First-principles data

Within DFT-r2SCAN, Nd3Os2O10 (space group C2/m, #12) is found to have a net magnetisation without the 4f contribution of 0.00 μB per formula unit.
Within DFT-r2SCAN, La2Ir4Ga3Sb (space group P-4m2, #115) is found to have a partial DOS of Sb 5p states at E_F per eV and Sb atom of 0.53.
La2Pt3InGa4 (space group P-4m2, #115) was studied in DFT-r2SCAN, where its lanthanum electric field gradient (V_zz) equals 7.02 ×10²¹ V/m², its EFG asymmetry parameter η at the La site equals 0.32, its magnitude of C_Q(La) equals 35.0 MHz, its highest nuclear quadrupole resonance frequency of lanthanum equals 7.41 MHz, its indium electric field gradient (V_zz) equals -8.70 ×10²¹ V/m² and its EFG asymmetry parameter η at the In site equals 0.00.
Within r2SCAN+U, Mg2CrNb2O8 (space group C2/c, #15) is found to have a magnetic moment per atom of 0.00 μB/atom.
When C4H5N9Zn (P21/c) is measured, the volume is 11.71 Å³/atom (296 K, diffraction). Within r2SCAN+rVV10, C4H5N9Zn (space group P21/c, #14) is found to have a cell volume per atom of 10.8 Å³ per atom.
AgGaSiSe4 (space group I-4, #82) was studied in r2SCAN+rVV10, where its per-atom electron population of the occupied Ag(4d) states equals 9.8, its DOS-weighted average of E − E_VBM over occupied Ag 4d states equals -3.06 eV, its per-atom electron population of the occupied Ga(4s) states equals 1.0, its DOS-weighted average of E − E_VBM over occupied Ga 4s states equals -7.30 eV, its per-atom electron population of the occupied Ga(4p) states equals 1.7 and its per-atom electron population of the occupied Si(3p) states equals 2.3.
Ca5GaBi6 (space group C2/m, #12) was studied in r2SCAN+rVV10, where its mean energy of the filled bismuth 6p states measured from the Fermi level equals -2.52 eV.
Within r2SCAN+rVV10, C10H21Cl2N3OPt (space group P-1) is found to have a mean net atomic charge of N from Bader analysis of -1.12 e, a mean net atomic charge of H from Bader analysis of 0.09 e, a mean net atomic charge of Pt from Bader analysis of 0.62 e, a mean net atomic charge of C from Bader analysis of 0.34 e, a mean net atomic charge of O from Bader analysis of -1.26 e and a mean net atomic charge of Cl from Bader analysis of -0.58 e.
La2GaGe (space group Amm2, #38) was studied in DFT-r2SCAN, where its gallium electric field gradient (V_zz) equals -5.81 ×10²¹ V/m², its EFG asymmetry parameter η at the Ga site equals 0.89, its magnitude of C_Q(Ga) equals 24.0 MHz, its highest nuclear quadrupole resonance frequency of gallium equals 13.5 MHz, its germanium electric field gradient (V_zz) equals -6.24 ×10²¹ V/m² and its EFG asymmetry parameter η at the Ge site equals 0.67.
Within DFT-r2SCAN, YTaN2 (space group Pnma, #62) is found to have a bulk modulus K of 231 GPa.
Ta7Cr6 (space group R-3m) was studied in DFT-r2SCAN, where its total spin magnetic moment with spin-orbit coupling equals 0.34 μB per formula unit.
Cs2NaOs3O12 (space group R-3m, #166) was studied in DFT-r2SCAN, where its cell volume per atom equals 16.1 Å³ per atom.